crystal  symmetry  theory  remark  result  experiment
orthorhombic niobium phosphide NbP3  Pnma, orthorhombic  r2SCAN  -  largest atom-resolved magnetic moment 0.64 Bohr magnetons; spontaneous magnetization 0.00 T; absolute spin polarisation at the Fermi level 0.0 %; lowest energy among non-FM spin configurations, referenced to FM -39 meV per magnetic atom  -
TiTe  P63/mmc  r2SCAN  -  largest atom-resolved magnetic moment 1.33 Bohr magnetons; spontaneous magnetization 0.00 T; absolute spin polarisation at the Fermi level 0.0 %  -
tetragonal RbCrF3 perovskite  I4/mcm, tetragonal  r2SCAN+rVV10  -  largest atom-resolved magnetic moment 3.08 Bohr magnetons; spontaneous magnetization 0.00 T; lowest energy among non-FM spin configurations, referenced to FM -5 meV per magnetic atom  -
rhombohedral calcium gold telluride Ca5Au2Te2  R-3m, rhombohedral  r2SCAN+rVV10  -  largest atom-resolved magnetic moment 0.05 Bohr magnetons; spontaneous magnetization 0.03 T; absolute spin polarisation at the Fermi level 61 %; lowest energy among non-FM spin configurations, referenced to FM 7 meV per magnetic atom  -
tetragonal Th3Sb2Te  P4/mmm, tetragonal  r2SCAN  -  largest atom-resolved magnetic moment 0.35 Bohr magnetons; spontaneous magnetization 0.04 T; absolute spin polarisation at the Fermi level 7 %; lowest energy among non-FM spin configurations, referenced to FM 14 meV per magnetic atom  -
half-Heusler TiFeSb  -  PBE  -  largest atom-resolved magnetic moment 1.24 Bohr magnetons; spontaneous magnetization 0.21 T; absolute spin polarisation at the Fermi level 74 %; lowest energy among non-FM spin configurations, referenced to FM 33 meV per magnetic atom  -
trigonal NbSeS  P-3m1, trigonal  r2SCAN+rVV10  the magnetic order is undecided  largest atom-resolved magnetic moment 0.45 Bohr magnetons; spontaneous magnetization 0.15 T; absolute spin polarisation at the Fermi level 65 %; lowest energy among non-FM spin configurations, referenced to FM 1 meV per magnetic atom  -
orthorhombic sodium cobalt sulfide Na2CoS2  Ibam, orthorhombic  r2SCAN  -  largest atom-resolved magnetic moment 2.18 Bohr magnetons; spontaneous magnetization 0.00 T; lowest energy among non-FM spin configurations, referenced to FM -125 meV per magnetic atom  -
monoclinic Li2VO(P2O7)  P21/c, monoclinic  r2SCAN+U  -  largest atom-resolved magnetic moment 0.73 Bohr magnetons; spontaneous magnetization 0.00 T; lowest energy among non-FM spin configurations, referenced to FM -1 meV per magnetic atom  -
hexagonal K3AsI  P63/mmc, hexagonal  r2SCAN+rVV10  -  largest atom-resolved magnetic moment 0.13 Bohr magnetons; spontaneous magnetization 0.00 T; absolute spin polarisation at the Fermi level 0.0 %; lowest energy among non-FM spin configurations, referenced to FM -14 meV per magnetic atom  -
SmCrS3  Pnma  r2SCAN  4f moments left out  largest atom-resolved magnetic moment 2.70 Bohr magnetons; spontaneous magnetization 0.00 T; lowest energy among non-FM spin configurations, referenced to FM -21 meV per magnetic atom  -
Ti2NbSn  Fm-3m  r2SCAN  the magnetic order is undecided  largest atom-resolved magnetic moment 0.43 Bohr magnetons; spontaneous magnetization 0.00 T; absolute spin polarisation at the Fermi level 0.0 %; lowest energy among non-FM spin configurations, referenced to FM -1 meV per magnetic atom  -
rhombohedral Y4BCF  R-3m, rhombohedral  r2SCAN  -  largest atom-resolved magnetic moment 0.35 Bohr magnetons; spontaneous magnetization 0.00 T; absolute spin polarisation at the Fermi level 0.0 %; lowest energy among non-FM spin configurations, referenced to FM -25 meV per magnetic atom  -
alpha-NaFeO2  R-3m  r2SCAN  -  largest atom-resolved magnetic moment 3.90 Bohr magnetons; spontaneous magnetization 0.00 T; lowest energy among non-FM spin configurations, referenced to FM -18.3 meV per magnetic atom  saturation moment per atom 1.25 μB (in a saturating field, pulsed-field magnetization to 25 T); NaFeO2 (β, Pna21): ordered moment 4.2 μB (for Fe, 290 K)
orthorhombic calcium scandium nickel carbide CaSc2NiC4  Immm, orthorhombic  r2SCAN  -  largest atom-resolved magnetic moment 0.56 Bohr magnetons; spontaneous magnetization 0.11 T; absolute spin polarisation at the Fermi level 13 %; lowest energy among non-FM spin configurations, referenced to FM 10 meV per magnetic atom  -
tetragonal lithium manganese arsenide LiMnAs  P4/nmm, tetragonal  r2SCAN+rVV10  -  largest atom-resolved magnetic moment 4.01 Bohr magnetons; spontaneous magnetization 0.00 T; lowest energy among non-FM spin configurations, referenced to FM -435 meV per magnetic atom  ordered moment 3.72 μB (for Mn, at 1.6 K, by neutron diffraction, on a powder)
hexagonal antiperovskite LiBa3N  -  r2SCAN+rVV10  -  largest atom-resolved magnetic moment 0.11 Bohr magnetons; spontaneous magnetization 0.03 T; absolute spin polarisation at the Fermi level 19 %; lowest energy among non-FM spin configurations, referenced to FM 11 meV per magnetic atom  -
rock-salt CoO  -  r2SCAN  -  largest atom-resolved magnetic moment 2.51 Bohr magnetons; spontaneous magnetization 0.00 T  ordered moment 3.8 μB (rock salt, for Co)
trigonal calcium titanium sulfide CaTi3S6  P-31m, trigonal  r2SCAN  the magnetic order is undecided  largest atom-resolved magnetic moment 0.35 Bohr magnetons; spontaneous magnetization 0.00 T; absolute spin polarisation at the Fermi level 0.0 %; lowest energy among non-FM spin configurations, referenced to FM -2 meV per magnetic atom  -
Cs2CrSnBr6  P4/mmm  r2SCAN+rVV10  -  largest atom-resolved magnetic moment 3.61 Bohr magnetons; spontaneous magnetization 0.00 T; absolute spin polarisation at the Fermi level 0.0 %; lowest energy among non-FM spin configurations, referenced to FM -6 meV per magnetic atom  -
cubic intermetallic CoRuAl2  Fm-3m, cubic  r2SCAN  -  largest atom-resolved magnetic moment 0.61 Bohr magnetons; spontaneous magnetization 0.00 T; absolute spin polarisation at the Fermi level 0.0 %; lowest energy among non-FM spin configurations, referenced to FM -8 meV per magnetic atom  -
hexagonal europium tin chloride Eu2SnCl6  P-62m, hexagonal  r2SCAN+rVV10  the magnetic order is undecided  largest atom-resolved magnetic moment 6.87 Bohr magnetons; spontaneous magnetization 0.75 T; lowest energy among non-FM spin configurations, referenced to FM 1 meV per magnetic atom  -
cubic lithium nitride Li2N  Fm-3m, cubic  r2SCAN  -  largest atom-resolved magnetic moment 0.83 Bohr magnetons; spontaneous magnetization 0.42 T; absolute spin polarisation at the Fermi level 100 %; lowest energy among non-FM spin configurations, referenced to FM 70 meV per magnetic atom  -
hexagonal manganese nickel phosphide MnNiP  P-62m, hexagonal  r2SCAN  -  largest atom-resolved magnetic moment 3.24 Bohr magnetons; spontaneous magnetization 0.00 T; absolute spin polarisation at the Fermi level 0.0 %; lowest energy among non-FM spin configurations, referenced to FM -56 meV per magnetic atom  -